First-principles data

Compound & Symmetry & Case & experiment & Method & Remark & Result \\
\hline
rhombohedral ZnIn$_2$S$_4$ & R3m & +1.5% biaxial strain in the (0001) plane, other dimensions held & ZnIn2S4 (R3m): optical gap = 2.99 eV (from a fit that assumes a direct allowed transition, at 91 K, by optical absorption, on a single crystal) & DD-RSH-CAM & - & calculated electronic band gap 1.45 eV \\
CuSiS3 & Pmma & - & - & PBEsol+D3(BJ) & - & density of states within about 0.4 eV of the Fermi energy 0.383 states/eV per atom \\
AlBN$_2$ & Pmc2$_1$ & - & - & r2SCAN & - & maximum first-shell bond length around boron 1.685 Å \\
Zr$_3$S$_2$Se$_3$Te & P3m1 & - & - & rVV10 & - & lowest optical phonon frequency at Γ (imaginary shown as negative) 20.95 cm^-1 \\
WRuCoNi & Pmmm & +1% biaxial strain in the (001) plane & - & WC & - & net spin moment 0.17 μB per atom \\
Sc2SbTe & R3m & - & - & PET-MAD-S 1.6 (machine-learned potential) & - & cell volume per atom 26.0 Å³ per atom \\
InAl$_3$Ga$_3$P$_4$Sb$_3$ & Cm & - & - & PET-OMat-S+D3(BJ) (machine-learned potential) & - & formation enthalpy -0.23 eV/atom \\
SrMg$_2$Si$_2$ & I4/mmm & - & - & MS2 & doubtful: it includes the strain energy of another functional's geometry & formation enthalpy -0.34 eV/atom \\